Simulation summary

Crystal; Symmetry; Case; experimental value; Theory; Result
MnAs2O6; P-31m; -; -; DFT-LDA; largest on-site spin moment 4.540 μB
YSF; P63/mmc, hexagonal; -; -; DFT (PBEsol); E_f -3.0 eV atom⁻¹
Y3AsOS2; C2/m, monoclinic; same cell size and shape as La3AsOS2; -; HSE06 hybrid DFT; calculated min. direct gap 0.980 eV
AgCa2AlTe4; I-42m, tetragonal; -; -; r2SCAN meta-GGA; "orientationally averaged effective hole mass (harmonic average) 2.184 m₀; G_Hill 4.09 GPa; E_Hill 11.79 GPa; elastic tensor component C11 36.39 GPa; elastic tensor component C12 30.21 GPa"
C5H8Te3; C2/c; at 2 GPa; -; DFT-LDA; electron effective mass m* 0.64 m₀
TaCoGa2; Cmcm, orthorhombic; -; -; HSE06 hybrid DFT; average volume per atom 14 Å³/atom
Ta2Mo9; C2/m, monoclinic; +0.75% shear, axes [001] and [010]; -; EAM (force field); "E_strain 0.304 meV atom⁻¹; tangential stress 0.815 GPa"
Al3Te2Se2; C2/m, monoclinic; -; -; r2SCAN meta-GGA; bulk modulus B 50 GPa
Mg4PdHg2; R-3m; -; -; DFT (PBEsol); DOS within ~0.2 eV of EF 0.306 states/eV per atom
TiV2Mn; Fm-3m, cubic; -; -; MACE-MPA-0 (machine-learned potential); average volume per atom 13 Å³/atom
V2WCr2; R-3m, rhombohedral; -; -; DFT-LDA; DOS within ~0.2 eV of EF 0.597 states/eV per atom
ordered CdS0.75Te0.25; C2/m, monoclinic; -; -; DFT (PBEsol); E_f -0.4 eV atom⁻¹
Hf3S5Se; Cm, monoclinic; +1.5% shear, axes [010] and [100]; unstrained Hf3S5Se (alloy, P-3m1): band gap 1.73 eV (300 K, optical absorption edge); DFT-LDA; calculated min. direct gap 0.954 eV
TaS2; R3m, rhombohedral; at 6 gigapascals; -; rVV10; "elastic tensor component C13 35.28 GPa; elastic tensor component C33 129.5 GPa; elastic tensor component C44 25.27 GPa; VRH Poisson's ratio 0.286"
Hf2CrRh; P4/mmm, tetragonal; same cell size and shape as Ti2CrRh; -; r2SCAN meta-GGA; calculated energy band gap 0.0 eV
CsInBiH; P3m1; -; -; r2SCAN meta-GGA; calculated min. direct gap 0.303 eV